Calculated properties

Ba4AsTe2I in I4/mmm by DFT (r2SCAN) → ρ_calc 4.854 g/cc, average nearest-neighbor distance ⟨d_NN⟩ 3.378 Å, unit cell dimension a 6.979 Å, unit-cell edge length c 14.14 Å, average As-site bond length (6 nearest neighbors) 3.386 Å
SrBi2O4 in C2/m, -2% uniaxial strain along [001] by rVV10 → energy difference ΔE with respect to the unstrained lattice 0.715 meV atom⁻¹, uniaxial stress (tension positive) -0.632 GPa
PF3 in Ama2, pressure: 1.5 GPa by HSE06+D3(BJ) → calculated band gap E_g 7.27 eV
Ga2AlP2As in Imm2, under biaxial strain of +2% in the (010) plane by DFT (r2SCAN) → frequency of the lowest Γ-point optical mode (negative values denote imaginary frequencies) 101.0 cm^-1, average lattice thermal conductivity at 300 K 35.76 W m⁻¹ K⁻¹, lattice thermal conductivity (κ_xx + κ_yy + κ_zz)/3 at 300 K with one isotope per element 36.54 W m⁻¹ K⁻¹
CaHOBr in P63mc, on the lattice of SrHOBr by PET-OMAD-S (machine-learned potential) (remark: without LO-TO splitting) → maximum zone-center phonon frequency (no LO-TO splitting) 3577 cm^-1
Al4PAs2Sb in R3m by DFT (r2SCAN) → unit cell dimension a 4.063 Å, unit-cell edge length c 39.94 Å, ρ_calc 3.580 g/cc, average nearest-neighbor distance ⟨d_NN⟩ 2.450 Å, shortest As–neighbor distance in the first coordination shell 2.455 Å, largest As–ligand distance in the first coordination shell 2.479 Å
TbRu2B2 in I4/mmm by HSE12 → N(E) within ~0.2 eV of E_F 0.201 states/eV per atom, degree of spin polarisation around E_F 9.41 %, maximum site-projected spin moment 6.051 μ_B
YBiO2Se in Cmcm by DFT-PBEsol → average volume per atom 17.6 Å^3/atom
MgCdHgSeTe2 in P1 by PBEsol0 → highest zone-center phonon frequency of the computed cell 275.1 cm^-1
B1 AlN, under biaxial strain of +1.2% in the (001) plane by DFT (r2SCAN) → average volume per atom 8.3 Å^3/atom [expt.: unstrained AlN (P63mc): volume = 10.43 Å³/atom (diffraction)]
CaMn2NAs in Cmcm by SOGGA (remark: doubtful: it includes the strain energy of another functional's geometry) → formation energy from the elements -0.73 eV/atom
dhcp Pd, under uniaxial strain of +1.6% in the [11-20] direction by LAK → average volume per atom 16.4 Å^3/atom [expt.: unstrained Pd (Fm-3m): volume = 14.75 Å³/atom (diffraction)]
NaPt2Se3 in R-3m by PET-OMAD-S (machine-learned potential) (remark: without LO-TO splitting) → maximum zone-center phonon frequency (no LO-TO splitting) 229 cm^-1
Cu2HgSnSe2STe in Cm by DFT-PBEsol → K_0 62 GPa
Ca2H3Br in P-3m1 by DFT-PBEsol (remark: doubtful: it relaxed to a cell whose proportions differ from the given one's by over 8%) → average volume per atom 14.4 Å^3/atom
Ga5P2As3 in I-4m2 by DFT-PBEsol → calculated band gap E_g 0.91 eV [expt.: GaAs0.6P0.4 (alloy, F-43m): band gap = 1.91 eV (300 K)]
La3AsO6 in R-3 by DFT (r2SCAN) → direction-averaged optical dielectric constant 4.859, isotropically averaged refractive index n(λ → ∞) 2.204, optical birefringence (extraordinary minus ordinary) -0.086
BaSr2CdTe4 in P2/m by DFT-PBEsol → formation energy from the elements -1.30 eV/atom
Ti4Bi2Sb5As in Amm2 by DFT (LDA) → formation energy from the elements -0.39 eV/atom
Ag2ScGe in P4/mmm by DFT (LDA) (remark: without LO-TO splitting) → maximum zone-center phonon frequency (no LO-TO splitting) 235 cm^-1
SnVAsO6 in P312 by HISS (remark: not the ground state) → total magnetic moment per atom 0.22 μB per atom
W3MoSi8 in P4/mmm by PET-OMAD-S (machine-learned potential) → frequency of the lowest Γ-point optical mode (negative values denote imaginary frequencies) 84.06 cm^-1
AlBN2 in P3m1 by WC → calculated minimum vertical band gap 4.965 eV
BeHg2Zn2Se5 in I-4m2, +2.4% uniaxial strain along [100] by DFT-PBEsol (remark: without LO-TO splitting) → maximum zone-center phonon frequency (no LO-TO splitting) 459 cm^-1